YbBi2O4Cl (P4/mmm): calculated and measured properties

Volume
- calculated, MACE-MPA-0 (machine-learned potential): 17.71 Å³/atom
- calculated, DFT (PBE): 17.25 Å³/atom
- calculated, r2SCAN meta-GGA: 16.46 Å³/atom
- lab: 16.21 Å³/atom (diffraction)